Simulation summary

CuInGeSe₄ in I4̄ by SevenNet-0+D3(BJ) (machine-learned potential) -> average volume per atom 25 Å³/atom
iron disilicide in P4/mmm, -1.5% uniaxial strain parallel to [100] by GGA-PBE -> average volume per atom 13 Å³/atom [lab value: unstrained FeSi2 (P4/mmm): volume 12.47 Å³/atom (diffraction)]
LaYTi₂S₆ in Fm3̄m by RPBE -> average volume per atom 21 Å³/atom
ScTaSbP in P6̄m2 by PET-OMat-S (machine-learned potential) -> average volume per atom 20 Å³/atom